Simulation summary

- GaAlNAs (P3m1), (11-20) surface, 3.6 Å film: PET-OMAD-S (machine-learned potential) surface energy 0.20 J/m2
- Mo2CoS4 (100) surface (C2/m), d_slab = 11.3 Å: PET-OMAD-S (machine-learned potential) surface energy 2.70 J/m2
- YSc2In2N5 (R3m), Ti_Y center, sublattice concentration 1/4: PET-MAD-S 1.6 (machine-learned potential) substitution energy 0.20 eV
- ordered In0.5Ga0.25Al0.25Sb (P-4m2), Sb_Ga^0 center, 32 atoms/cell: GGA-PBEsol calculated gap between filled and empty levels 0.000 eV
- CaF2-type CoSi2, Si_Co^0 center, 24 atoms/cell: WC density of states within about 0.4 eV of the Fermi level 0.256 states/eV per atom
- ordered Ga0.2Al0.8P (Cm), As_P center (site 3 of 5), sublattice concentration 1/15: optB88-vdW (remark: doubtful: it includes the strain energy of another functional's geometry) substitution energy 0.27 eV
- Ge3C (C2/m), Sb_Ge center (4-fold site), 8.33% Sb doping: GGA-PBEsol density of states within about 0.4 eV of the Fermi level 0.146 states/eV per atom
- ordered CoGe0.5Si0.5 (P21), Va_Si^0 center (next to 7 Co, 5 Ge and 1 Si), 32-atom cell, chemical potentials of the pure elements: PET-OMat-S (machine-learned potential) formation energy 1.80 eV
- B1 InN (001) surface, d_slab = 7.0 Å: WC (remark: doubtful: it includes the strain energy of another functional's geometry) surface energy 0.91 J/m2
- corundum-type In2O3 (0001) surface, d_slab = 9.8 Å: HSE06@PBE calculated band gap 2.64 eV [measured: bulk In2O3 (corundum type, R-3c): band gap = 3.0 eV (approximate)]
- Sc3In3AlN7 (Cm), Va_N^0 center (next to 2 Al, 3 In and 1 Sc), 28-atom cell, chemical potentials of the pure elements: r²SCAN (remark: doubtful: it includes the strain energy of another functional's geometry) formation energy 2.97 eV
- columbite-type SnO2 (100) surface, d_slab = 7.2 Å: HSE06@PBE calculated band gap 2.69 eV [measured: SnO2 (Pbcn): band gap = 3.79 eV (film, (100) face, optical transmittance)]
- GeSiCSn (11-20) surface (R3m), d_slab = 3.7 Å: GGA-PBEsol surface energy 0.93 J/m2
- Hf8N5 (P-4m2): GGA-PBEsol density of states within about 0.4 eV of the Fermi level 0.446 states/eV per atom
- InBi (P4/nmm), (001) surface, 19.6 Å film: GGA-PBE (remark: doubtful: it includes the strain energy of another functional's geometry) surface energy 0.17 J/m2
- TiNbGe2Si2 (C2), (100) surface, 6.4 Å film: GGA-PBE mean distance to the nearest neighbour 2.588 Å, distance between the film's outermost nuclei 4.710 Å, shortest distance between two atoms 2.522 Å
- Si6C5Ge (Pmm2), Ga_Si center (site 2 of 4), 16.7% Ga doping: r²SCAN density of states within about 0.4 eV of the Fermi level 0.201 states/eV per atom
- TaB, (001) surface slab, approx. thickness 8 Å, Mo instead of the outermost Ta: GGA-PBEsol calculated band gap 0.00 eV
- monoclinic CrCl3: rev-vdW-DF2 volume 22.0 Å³/atom [measured: CrCl3 (P3212): volume = 22.60 Å³/atom (diffraction)]
- Cs2SnCl6 (111) surface (Fm-3m), d_slab = 5.8 Å: GGA-PBEsol ionization potential 6.82 eV
- HfZrMo2W2 (Imm2): WC density of states within about 0.4 eV of the Fermi level 0.542 states/eV per atom
- Cs2O (11-20) surface (R-3m), d_slab = 12.8 Å: PBE+D3(BJ) calculated smallest direct gap 0.602 eV [measured: bulk Cs2O (R-3m): smallest direct gap = 2.2 eV (powder, 4.2 K, optical absorption)]
- GeSi2 (010) surface (Imm2), 11.7-Å-thick slab passivated with hydrogen: HSE06@PBE ionization potential 4.86 eV
- LaYBi2Se4 (P4/mmm): LDA (VWN) (remark: doubtful) density of states within about 0.4 eV of the Fermi level 0.588 states/eV per atom
- ilmenite-type LiNbO3 (0001) surface, d_slab = 9.4 Å: GGA-PBEsol calculated band gap 4.05 eV [measured: bulk LiNbO3 (R3c): optical gap = 3.8 eV (optical absorption)]
- SnGeSi4 (Imm2), Va_Si^0 center (next to 2 Si and 2 Sn), 30-atom cell, chemical potentials of the pure elements: GGA-PBE formation energy 1.42 eV
- rock-salt ScP (001) surface, d_slab = 10.6 Å: LDA density of states within about 0.2 eV of the Fermi level 0.141 states/eV per atom
- beta-Zn2V2O7 (C2/m), (110) surface, 10.1 Å film: HSE calculated smallest direct gap 3.972 eV
- ordered Ge0.375Sn0.25Si0.375 (Cm): GGA-PBE formation energy 0.16 eV/atom
- CaC2-type BaO2 (001) surface, d_slab = 10.1 Å: GGA-PBEsol electron affinity 2.25 eV
- ordered Si0.875Ge0.125 (P-43m): HSE calculated widest gap near the Fermi level 0.999 eV, calculated gap between filled and empty levels 0.999 eV
- ordered PtGe0.5Si0.5 (010) surface (P21/m), d_slab = 7.3 Å: GGA-PBEsol density of states within about 0.2 eV of the Fermi level 0.382 states/eV per atom